DFT results

ordered GaTe₀.₂₅Se₀.₅S₀.₂₅ (P3m1, trigonal); PBE+D3(BJ); directionally averaged hole effective mass (harmonic mean): 0.262 m₀
CaBe₃O₈ (R-3, rhombohedral); LDA; cell volume per atom: 7.5 Å^3/atom
Cu₂AuAl (Fm-3m, cubic), under an applied pressure of 5 GPa; PET-OMat-S (machine-learned potential) (remark: without LO-TO splitting); maximum zone-center phonon frequency (no LO-TO splitting): 243 cm⁻¹
TiS₂ (P-3m1, trigonal); GFN1-xTB (tight binding) (remark: doubtful: it relaxed to a cell whose proportions differ from the given one's by over 8%); cell volume per atom: 17.3 Å^3/atom [experimental value: volume 19.14 Å³/atom (diffraction)]
ZrSSe, freestanding sheet, biaxially strained in plane by +2%; PET-OMat-S (machine-learned potential); softest optical mode frequency at q = 0 (negative if unstable): 88.30 cm⁻¹
TiCr₃N₄ (Pm-3m, cubic); PET-OMat-S (machine-learned potential) (remark: not the ground state); bulk modulus K: 253 GPa
NbTi₃Si₂Ge₂ (Pmmm, orthorhombic), +1.5% [001] uniaxial strain, lateral dimensions fixed; LDA; theoretical band gap E_g: 0.00 eV
BC8 Ge, +1.5% (110) biaxial strain; GFN1-xTB (tight binding); cell volume per atom: 23.0 Å^3/atom [experimental value: unstrained Ge (Fd-3m): volume 22.64 Å³/atom (298 K, diffraction)]